Simulation summary

| formula | space group | case | functional | remark | result | experiment |
|---|---|---|---|---|---|---|
| Cr₃Cu | Cmmm | - | DFT-LDA | - | density of states N(E) averaged over approximately E_F ± 0.2 eV 0.838 states/eV per atom; mean magnitude of the group velocity on the Fermi surface 3.691 10⁵ m/s | - |
| Zr₄Au₄AlGa₃ | P4̄3m | uniaxial strain ∥ [001]: +1% | r2SCAN meta-GGA | - | atomic volume 20.6 Å3/atom | - |
| MgFe2Pd9 | I4/mmm | I4/mmm order with 67% unlike pairs | r2SCAN meta-GGA | - | magnetic moment per atom 0.77 μ_B/atom | - |
| Al₆Si₅ | R3̄c | pressure: 5 GPa | SCAN | - | calculated E_g^dir 1.282 eV | - |
| V₂ReS₄Se₂ | P3m1 | in the unit cell of Ta₂ReS₄Se₂ | optB88-vdW | - | density of states N(E) averaged over approximately E_F ± 0.2 eV 0.734 states/eV per atom; spin polarization around the Fermi energy -36.31 %; highest spin moment of any atom 0.858 μB | - |
| PdGeF₆ | R3̄m | - | DFT (PBEsol) | doubtful | cell parameter a 8.493 Å; average Ge-site bond length (12 nearest neighbors) 2.800 Å | - |
| CuAgSbO₃ | Pc | in the unit cell of CuAgBiO₃ | r2SCAN meta-GGA | - | CBM effective mass 1.18 mₑ | - |
| Zr₅Ru₄In | P4/mmm | - | r²SCAN+SOC | doubtful | density of states N(E) averaged over approximately E_F ± 0.2 eV 0.326 states/eV per atom | - |
| Pb2Hg2S3Te | R3m | - | r2SCAN meta-GGA | - | formation enthalpy -0.26 eV/atom | - |
| Li2BaCrO4 | I-42m | - | AM05+U | - | CBM effective mass 1.72 mₑ | - |
| KNbO₃ | P4mm | biaxially strained by -1% in the (110) plane | HSE06 hybrid DFT | - | calculated E_g^dir 3.836 eV; E_strain 2.166 meV per atom; half-trace of the in-plane stress tensor (compression negative) -2.363 GPa | - |
| Y₂Cu₂Se | P6̄m2 | - | OFR2 | - | density of states N(E) averaged over approximately E_F ± 0.2 eV 0.575 states/eV per atom | - |
| La₂GaTe | P4/mmm | - | r2SCAN meta-GGA | - | atomic volume 32.9 Å3/atom | - |
| IrRh₃Al₁₂ | Imm2 | strained +3.6% in shear between [100] and [001] | r2SCAN meta-GGA | - | density of states N(E) averaged over approximately E_F ± 0.4 eV 0.187 states/eV per atom; E_strain 3.249 meV per atom; shear stress component 1.849 GPa | - |
| Y₃AgPd₂Si₂Ge | Amm2 | uniaxial strain ∥ [100]: +3% | r2SCAN meta-GGA | - | cell parameter a 4.273 Å; b-axis lattice constant 11.80 Å; cell length c 6.951 Å; calculated density 6.788 g/cm3; mean nearest-neighbor separation 2.708 Å; shortest bond length from Ag to its first coordination sphere 2.718 Å | - |
| NaRhF6 | R-3 | - | DFT (PBEsol) | - | spin polarization around the Fermi energy -100 %; highest spin moment of any atom 0.928 μB | - |
| Ge₃Si₃C₂ | Pmm2 | -3.6% strain along the [001] axis, no transverse cell relaxation | GFN1-xTB (tight binding) | - | E_strain 11.91 meV per atom; stress along the uniaxial loading direction (positive for tension) -6.427 GPa | - |
| V₂Ni₃Pd₃ | Fmmm | - | r²SCAN+rVV10 | - | density of states N(E) averaged over approximately E_F ± 0.2 eV 0.842 states/eV per atom; spin polarization around the Fermi energy 90.82 %; highest spin moment of any atom 1.503 μB | - |
| FeRhPdMn | I4̄m2 | - | LDA (VWN) | - | calculated bandgap energy 0.00 eV | - |
| FeNi₂Au | R3̄m | - | PBEsol+DMFT | - | largest long-lived d-shell local moment in the paramagnetic state 2.428 μB; largest instantaneous d-shell moment m_inst 2.696 μB | - |
| CrWP₈ | C2 | - | DFT-LDA | - | density of states N(E) averaged over approximately E_F ± 0.2 eV 0.181 states/eV per atom | - |
| CrGaSe3 | P21/m | spins ferromagnetic | rev-vdW-DF2 | - | atomic volume 23.4 Å3/atom | CrGaSe3 (Pnma): volume = 23.41 Å³/atom (diffraction) |
| MoRuCoAl9 | R3 | - | DFT-LDA | - | magnetic moment per atom 0.09 μ_B/atom | - |
| Ag₂SnGeSi₂P₆ | P1 | P1 site ordering, fraction of unlike pairs = 43% | HSE06 hybrid DFT | doubtful: it includes the strain energy of another functional's geometry | formation enthalpy -0.07 eV/atom | - |